Within hybrid DFT (HSE06), a neutral hafnium vacancy defect (8-fold site) in trigonal Hf5Si4 in P-31m, No. 162 (54-atom cell, Si-rich) (remark: doubtful: it includes the strain energy of another functional's geometry) is found to have an energy of formation of 1.5 eV. Within DFT (r2SCAN), a neutral aluminum vacancy defect (site 1 of 3) in orthorhombic Al3InAs4 in I212121, No. 24 (32-atom cell) is found to have a computed widest gap in the density of states around E_F of 1.413 eV and a computed electronic gap between occupied and empty levels of 0.000 eV. Within hybrid DFT (HSE06), a neutral aluminum-on-copper antisite (next to 3 Al and 9 Cu) in trigonal Al3Cu2Ag3 in P3m1, No. 156 (32-atom cell) is found to have a density of states within about 0.4 eV of the Fermi energy of 0.265 states/eV per atom. A substitutional strontium impurity at the rubidium site in orthorhombic HfAg2Rb2S4 in C222, No. 21 (1 in 8) was studied in hybrid DFT (HSE06), where its computed electronic gap between occupied and empty levels equals 0.000 eV. tetragonal Nb2HfN in P4/nmm, No. 129 was studied in DFT (r2SCAN), where its ΔE_f equals -0.9 eV atom⁻¹. The (100) surface of CaRuIrSi2 in I-4m2 (8.2 Å film) was studied in HSE12s (remark: doubtful: it includes the strain energy of another functional's geometry), where its surface energy σ equals 2.1 J/m2. Experimentally, RuB2 (Pmmn) has a volume of 8.97 Å³/atom (diffraction). RuB2 in Pmmn was studied in PET-OMat-S (machine-learned potential), where its cell volume per atom equals 9 Å^3/atom. monoclinic Cd5S2SeTe2(010) in Cm, No. 8 (8.7 Å film) was studied in MS1, where its computed band gap equals 1.8 eV. Within DFT (r2SCAN), orthorhombic VMgO3 in Cmcm, No. 63 is found to have a maximum atom-resolved spin moment of 0.789 μ_B. Within DFT (LDA), orthorhombic BiAsS3(010) in Pnma, No. 62 (3.8 Å film) is found to have an ionization potential of 5.5 eV. tetragonal Mg2Sr3(110) in P4/mmm, No. 123 (11.8 Å film) was studied in r²SCAN+SOC, where its density of states within about 0.2 eV of the Fermi energy equals 1.065 states/eV per atom. Hf substituting for Ta in Ba2TiTaO6 in Fm-3m (1 in 4) was studied in hybrid DFT (HSE06), where its substitution energy equals -2.2 eV.